Calculated properties

At the HSE level, HfZrSi2O8 (Cm) shows a calculated widest gap in the density of states around E$_{F}$ of 5.863 eV and a calculated occupied-unoccupied gap of 5.863 eV.
At the HSEsol level, a sheet of WSSe shows a calculated widest gap in the density of states around E$_{F}$ of 2.436 eV and a calculated occupied-unoccupied gap of 2.436 eV.
According to HSE, a Pb$_{\mathrm{Sr}}$ center in orthorhombic potassium strontium vanadate (Pnma) (on 1 of 4 sublattice sites) has a calculated widest gap in the density of states around E$_{F}$ of 4.981 eV and a calculated occupied-unoccupied gap of 4.981 eV.
According to GGA-PBEsol, monoclinic AlInCu$_{2}$O$_{4}$ (P2/m) has a calculated widest gap in the density of states around E$_{F}$ of 1.063 eV and a calculated occupied-unoccupied gap of 1.063 eV.
At the PBE+D3(BJ) level, a Se$_{\mathrm{S}}^{0}$ center (site 2 of 4) in monoclinic Mo$_{3}$S$_{4}$SeTe (Cm) (cell size N$_{atoms}$ = 27) shows a calculated widest gap in the density of states around E$_{F}$ of 0.682 eV and a calculated occupied-unoccupied gap of 0.682 eV.
At the GGA-PBE level, an Al$_{\mathrm{Hf}}$ center in tetragonal ordered Zr$_{0.5}$Hf$_{0.5}$O$_{2}$ (I$\bar{4}$m2) (on 1 of 5 sublattice sites) shows a calculated widest gap in the density of states around E$_{F}$ of 3.797 eV and a calculated occupied-unoccupied gap of 0.067 eV.
According to GGA-PBEsol, YSc2Ga2N5 (R-3m) has a calculated widest gap in the density of states around E$_{F}$ of 0.892 eV and a calculated occupied-unoccupied gap of 0.892 eV.
At the r²SCAN0 level, a Cd$_{\mathrm{Ga}}$ center in rhombohedral ordered Al$_{1.5}$Ga$_{0.5}$O$_{3}$ (R3) (on 1 of 4 sublattice sites) shows a calculated widest gap in the density of states around E$_{F}$ of 6.103 eV, a calculated occupied-unoccupied gap of 0.000 eV, a M$_{tot}$ per cell of 1 μ_B and a largest local magnetic moment (spin contribution) of 0.142 μ_B. In the lab, Al1.5Ga0.5O3 (alloy, R-3c) shows a band gap of 7.88 eV (film, XPS energy-loss onset).
At the GGA-PBEsol level, Ba2ZrSnO6 (Fm-3m) shows a calculated widest gap in the density of states around E$_{F}$ of 4.162 eV and a calculated occupied-unoccupied gap of 4.162 eV. In experiments on BaZr0.5Sn0.5O3 (alloy, Pm-3m), the band gap is 4.2 eV (UV-vis diffuse reflectance at room temperature).
According to rVV10, trigonal ScGe$_{2}$SbTe$_{5}$ (P3m1) has a calculated widest gap in the density of states around E$_{F}$ of 0.436 eV and a calculated occupied-unoccupied gap of 0.436 eV.
According to LDA, rhombohedral BiSbSe$_{2}$Te (R3m) has a calculated widest gap in the density of states around E$_{F}$ of 0.451 eV and a calculated occupied-unoccupied gap of 0.451 eV. In the lab, BiSbSe2Te (phase not stated) shows a band gap of 0.3 eV (single crystal, approximate, bulk gap of topological insulator).
At the GGA-PBEsol level, a V$_{\mathrm{S}}^{0}$ center (next to 1 Cd and 3 Zn) in rhombohedral ordered Cd$_{0.5}$Zn$_{0.5}$S (R3m) (cell size N$_{atoms}$ = 28) shows a calculated widest gap in the density of states around E$_{F}$ of 1.717 eV and a calculated occupied-unoccupied gap of 1.717 eV.
According to LDA, a neutral O vacancy in Cu2O (R-3m) (24-atom cell) has a calculated widest gap in the density of states around E$_{F}$ of 1.284 eV and a calculated occupied-unoccupied gap of 1.284 eV. Experiment gives undoped Cu2O (phase not stated) a band gap of 2.1 eV (direct, formed by oxidation in air at 1000-1030 C).
At the PBE0 level, trigonal Al$_{6}$P$_{5}$As (P3m1) shows a calculated widest gap in the density of states around E$_{F}$ of 2.668 eV and a calculated occupied-unoccupied gap of 2.668 eV.
At the GGA-PBEsol level, trigonal magnesium silicon nitride (P3m1) shows a calculated widest gap in the density of states around E$_{F}$ of 1.569 eV and a calculated occupied-unoccupied gap of 1.569 eV. As measured, MgSiN2 (wurtzite-type superstructure, orthorhombic, Pna21) has a band gap of 5.6 eV (powder, X-ray absorption and emission spectroscopy).
At the GFN1-xTB (tight binding) level, monoclinic ordered MoS$_{1.75}$Se$_{0.25}$ (Pm) (remark: doubtful: it relaxed to a cell whose proportions differ from the given one's by over 8%) shows a calculated widest gap in the density of states around E$_{F}$ of 0.900 eV and a calculated occupied-unoccupied gap of 0.900 eV.
At the GGA-PBE level, a H$_{\mathrm{i}}^{0}$ center in orthorhombic Ti$_{2}$PbBaO$_{6}$ (Pmm2) (cell size N$_{atoms}$ = 30) shows a calculated widest gap in the density of states around E$_{F}$ of 2.148 eV and a calculated occupied-unoccupied gap of 0.000 eV.
According to r²SCAN, a Li$_{\mathrm{Mg}}$ center in trigonal HgCdMgTe$_{3}$ (P3m1) (on 1 of 4 sublattice sites) has a calculated widest gap in the density of states around E$_{F}$ of 0.811 eV and a calculated occupied-unoccupied gap of 0.000 eV.
At the r²SCAN level, a V$_{\mathrm{Se}}^{0}$ center in a sheet of GeSSe (-1% in-plane biaxial strain, 36-atom supercell) shows a calculated widest gap in the density of states around E$_{F}$ of 0.275 eV and a calculated occupied-unoccupied gap of 0.000 eV.
At the HSE06@PBE level, N substituting for O (site 3 of 3) in Sr2CaTeO6 (P21/c) (4.17% N) (remark: doubtful) shows a calculated widest gap in the density of states around E$_{F}$ of 2.315 eV. Experiment gives undoped Sr2CaTeO6 (monoclinic double perovskite, P21/c) a band gap of 3.75 eV (ceramic, UV-vis diffuse reflectance).
According to r²SCAN, a Ge$_{\mathrm{In}}$ center (site 1 of 2) in monoclinic ordered In$_{0.4}$Ga$_{0.6}$As (Cm) (16.7% Ge doping) has a calculated widest gap in the density of states around E$_{F}$ of 0.247 eV and a calculated occupied-unoccupied gap of 0.000 eV. Experimentally, In0.4Ga0.6As (alloy, F-43m) has a band gap of 0.9 eV (polycrystal, direct, n-type, extrapolated to 0 K, optical absorption).
According to GGA-PBE, an O$_{\mathrm{N}}$ center (next to 3 Ge and 1 Mg) in rhombohedral magnesium germanium nitride (R3m) (on 1 of 14 sublattice sites) has a calculated widest gap in the density of states around E$_{F}$ of 0.208 eV and a calculated occupied-unoccupied gap of 0.000 eV. Experiment gives MgGeN2 (Pna21) a band gap of 4.28 eV (film, optical transmittance).
At the PBE+D3(BJ) level, a F$_{\mathrm{O}}$ center (site 3 of 4) in monoclinic cesium bisulfate (P2$_{1}$/c) (on 1 of 16 sublattice sites) shows a calculated widest gap in the density of states around E$_{F}$ of 3.361 eV and a calculated occupied-unoccupied gap of 1.238 eV.
According to vdW-DF, a C$_{\mathrm{N}}$ center (site 5 of 6) in trigonal AlGa$_{4}$InN$_{6}$ (P3m1) (on 1 of 24 sublattice sites) has a calculated widest gap in the density of states around E$_{F}$ of 1.117 eV and a calculated occupied-unoccupied gap of 0.000 eV.
According to LDA, an In$_{\mathrm{Zn}}$ center (next to 3 S and 1 Se) in rhombohedral ordered ZnS$_{0.5}$Se$_{0.5}$ (R3m) (on 1 of 14 sublattice sites) (remark: doubtful: the moment doesn't fit the electron count, so bands are partly filled on this k-mesh) has a calculated widest gap in the density of states around E$_{F}$ of 1.076 eV and a calculated occupied-unoccupied gap of 0.000 eV.
At the LDA level, a Ge$_{\mathrm{Ga}}$ center in orthorhombic AlGa$_{2}$As$_{3}$ (Imm2) (on 1 of 10 sublattice sites) shows a calculated widest gap in the density of states around E$_{F}$ of 0.553 eV and a calculated occupied-unoccupied gap of 0.000 eV.
At the GGA-PBEsol level, a V$_{\mathrm{N}}^{0}$ center (next to 4 Al) in hexagonal Al$_{2}$ScN$_{3}$ (P6$_{3}$mc) (cell size N$_{atoms}$ = 48) shows a calculated widest gap in the density of states around E$_{F}$ of 2.144 eV and a calculated occupied-unoccupied gap of 0.000 eV.
At the HSE level, monoclinic Ga$_{3}$In$_{4}$P$_{6}$As (Cm) shows a calculated widest gap in the density of states around E$_{F}$ of 1.591 eV and a calculated occupied-unoccupied gap of 1.591 eV.
At the GGA-PBEsol level, a V$_{\mathrm{Mg}}^{0}$ center in half-Heusler BiMgLi (F$\bar{4}$3m) (cell size N$_{atoms}$ = 24) shows a calculated widest gap in the density of states around E$_{F}$ of 0.459 eV and a calculated occupied-unoccupied gap of 0.000 eV. In the lab, undoped BiMgLi (antifluorite type, F-43m) shows a band gap of 0.4 eV.
According to GGA-PBE, InGaN2 (P3m1) has a calculated widest gap in the density of states around E$_{F}$ of 0.372 eV and a calculated occupied-unoccupied gap of 0.372 eV. Experiment gives In0.5Ga0.5N (alloy, wurtzite, P63mc) a band gap of 1.75 eV (film, 295 K, optical absorption).
According to HSE06@PBE, monoclinic SnHfGe$_{2}$O$_{8}$ (C2) has a calculated widest gap in the density of states around E$_{F}$ of 4.247 eV and a calculated occupied-unoccupied gap of 4.247 eV.
According to GGA-PBE, a Sb$_{\mathrm{Si}}$ center in low cristobalite (silica) (on 1 of 8 sublattice sites) has a calculated widest gap in the density of states around E$_{F}$ of 3.064 eV and a calculated occupied-unoccupied gap of 0.803 eV. Measurements on undoped SiO2 (phase not stated) find a band gap of 9.0 eV (300 K).